Calculated properties

compound & symmetry & case & functional & result & experiment \\
\hline
BaY2MnO5 & I4/mcm & - & PBE+U & net magnetic moment μ 0.00 μ_B/atom & - \\
B4 MgSe & - & +3.6% shear strain between [0001] and [11-20] & HSEsol & calculated lowest direct bandgap 3.470 eV & unstrained MgSe (zinc blende, F-43m): band gap 4.05 eV (300 K) \\
Pb$_{4}$SnS$_{5}$ (lead tin sulfide) & R$\bar{3}$m & - & HSE06 & calculated E$_{gap}$ 0.47 eV & Pb0.8Sn0.2S (alloy, Pnma): band gap 1.22 eV (295 K, diffuse reflectance) \\
AlSe (aluminum selenide) & C2/m & - & r2SCAN+D3(BJ) & ρ 3.358 g/cm^3; avg. NN distance r$_{NN}$ 2.449 angstrom; lattice parameter a 10.13 angstrom; b-axis length 3.752 angstrom; cell length c 5.730 angstrom; interaxial angle β in the conventional cell 105.8 deg & - \\
PdCoSi2 & P21/m & +2.25% uniaxial strain along [100] & PBE & lattice parameter a 5.533 angstrom; b-axis length 3.225 angstrom; cell length c 6.011 angstrom; ρ 6.859 g/cm^3; avg. NN distance r$_{NN}$ 2.332 angstrom; shortest Si nearest-neighbour distance 2.277 angstrom & - \\
Co$_{2}$ZrSi$_{6}$ (cobalt zirconium silicide) & P$\bar{3}$m1 & - & PET-OMat-S (machine-learned potential) & atomic volume 14.8 Å^3/atom & - \\
SbNbN$_{2}$Cl$_{2}$ & R3m & +6.75% shear strain between [1-100] and [0001] & PBE+D3(BJ) & avg. NN distance r$_{NN}$ 2.297 angstrom; shortest Nb nearest-neighbour distance 2.013 angstrom; longest center-to-vertex distance in the Nb coordination polyhedron 2.085 angstrom & - \\
rock-salt RbCl & Fm-3m & at 3 GPa & PBE & calculated E$_{gap}$ 5.39 eV & RbCl (NaCl type, Fm-3m) at ambient pressure: band gap 8.2 eV \\